First-principles data

Calculations on BaSrPt2Ge6 (Amm2) (-0.5% uniaxial strain along [001]) with DFT-r2SCAN yield a lattice constant a of 6.439 Å, a lattice constant b of 6.480 Å, a lattice constant c of 10.12 Å, a density of 8.268 g/cm³, a mean distance to the nearest neighbour of 2.683 Å and a shortest distance from Ge to its first shell of neighbours of 2.502 Å.
Measurements on HgSe (tiemannite, F-43m) find a density of 8.239 g/cm³ (calculated from X-ray cell). With r2SCAN+D3(BJ), we obtain for HgSe (mercury(II) selenide) (#5) a lattice constant a of 7.476 Å, a lattice constant b of 4.319 Å, a lattice constant c of 9.808 Å, a density of 8.795 g/cm³, a mean distance to the nearest neighbour of 2.518 Å and a mean distance from Se to its 2 nearest neighbours of 2.518 Å.
Calculations on CdZnSeTe (#160) ((101̄0)-plane biaxial strain: +0.8%) with DFT-r2SCAN yield a lattice constant a of 4.318 Å, a lattice constant c of 21.36 Å, a density of 5.511 g/cm³, a mean distance to the nearest neighbour of 2.558 Å, a shortest distance from Se to its first shell of neighbours of 2.457 Å and a longest distance from Se to its first shell of neighbours of 2.669 Å.
Calculations on Hf₂Ti₂SSe₇ (#156) ((0001)-plane biaxial strain: -1%) with r2SCAN+D3(BJ) yield a lattice constant a of 3.602 Å, a lattice constant c of 24.41 Å, a density of 6.280 g/cm³, a mean distance to the nearest neighbour of 2.580 Å, a shortest distance from S to its first shell of neighbours of 2.522 Å and a longest distance from S to its first shell of neighbours of 2.522 Å.
In the lab, VPd3 (I4/mmm) shows a = 3.847, c = 7.753 Å (D022). With DFT-r2SCAN, we obtain for D022 VPd3 (I4/mmm) a lattice constant a of 3.856 Å, a lattice constant c of 7.785 Å, a density of 10.62 g/cm³, a mean distance to the nearest neighbour of 2.726 Å, a shortest distance from Pd to its first shell of neighbours of 2.726 Å and a longest distance from Pd to its first shell of neighbours of 2.739 Å.
Calculations on MgCd₂O₃ (#164) ((0001)-plane biaxial strain: -0.75%) with DFT-r2SCAN yield a lattice constant a of 3.178 Å, a lattice constant c of 8.074 Å, a density of 6.987 g/cm³, a mean distance to the nearest neighbour of 2.242 Å, a shortest distance from Mg to its first shell of neighbours of 2.156 Å and a longest distance from Mg to its first shell of neighbours of 2.156 Å.
With DFT-HSE06, we obtain for Ag₂In₂S₃Se (#5) a lattice constant a of 12.92 Å, a lattice constant b of 5.943 Å, a lattice constant c of 6.007 Å, a density of 5.028 g/cm³, a mean distance to the nearest neighbour of 2.516 Å and a β of the conventional cell of 117.3 °.
Experimentally, FeC2N2S2 (C2/m) has a = 10.63, b = 3.742, c = 6.168 Å (10 K, neutron powder diffraction, on the paper's own axes). Calculations on FeC₂N₂S₂ (#12) (uniaxially strained by -0.75% along [100]) with r2SCAN+rVV10 (remark: not the ground state) yield a lattice constant a of 10.47 Å, a lattice constant b of 3.695 Å, a lattice constant c of 6.126 Å, a density of 2.490 g/cm³, a mean distance to the nearest neighbour of 1.420 Å and a shortest distance from S to its first shell of neighbours of 1.640 Å.
Calculations on ScNiSn (F-43m) with DFT-r2SCAN yield a lattice constant a of 6.133 Å, a density of 6.403 g/cm³ and a mean distance to the nearest neighbour of 2.656 Å.
With DFT-r2SCAN, we obtain for AgCuSc₂Se₄ (#82) (at 4 GPa) a lattice constant a of 5.692 Å, a lattice constant c of 11.99 Å, a density of 4.936 g/cm³, a mean distance to the nearest neighbour of 2.446 Å and a mean distance from the Sc site to its 4 nearest neighbours of 2.535 Å.
With DFT-r2SCAN, we obtain for Ta₂V₂CN (#6) a lattice constant a of 4.670 Å, a lattice constant b of 3.004 Å, a lattice constant c of 5.200 Å, a density of 11.15 g/cm³, a mean distance to the nearest neighbour of 2.072 Å and a β of the conventional cell of 90.10 °.
Calculations on Lu₂TiO₅ (#15) with DFT-HSE06 yield a lattice constant a of 11.44 Å, a lattice constant b of 5.198 Å, a lattice constant c of 7.402 Å, a density of 7.884 g/cm³, a mean distance to the nearest neighbour of 2.000 Å and a β of the conventional cell of 113.8 °.
Calculations on CsRb₂InBr₄ (#10) (uniaxially strained by +1.2% along [010]) with DFT-r2SCAN yield a lattice constant a of 8.472 Å, a lattice constant b of 4.980 Å, a lattice constant c of 8.509 Å, a density of 3.630 g/cm³, a mean distance to the nearest neighbour of 3.440 Å and a shortest distance from Rb to its first shell of neighbours of 3.400 Å.
Calculations on MgCdZn₂S₄ (#111) with DFT-r2SCAN yield a lattice constant a of 5.549 Å, a lattice constant c of 5.636 Å, a density of 3.786 g/cm³, a mean distance to the nearest neighbour of 2.386 Å and a mean distance from S to its 4 nearest neighbours of 2.417 Å.
With DFT-HSE06, we obtain for Si2SnGe (Cc) (-1% uniaxial strain along [001]) a lattice constant a of 8.168 Å, a lattice constant b of 8.195 Å, a lattice constant c of 6.956 Å, a density of 4.318 g/cm³, a mean distance to the nearest neighbour of 2.426 Å and a shortest distance from Ge to its first shell of neighbours of 2.410 Å.
With DFT-r2SCAN, we obtain for La₂Ge₂Se (#166) (at 4 GPa) a lattice constant a of 4.281 Å, a lattice constant c of 23.35 Å, a density of 6.747 g/cm³, a mean distance to the nearest neighbour of 2.842 Å, a shortest distance from Se to its first shell of neighbours of 3.080 Å and a longest distance from Se to its first shell of neighbours of 3.080 Å.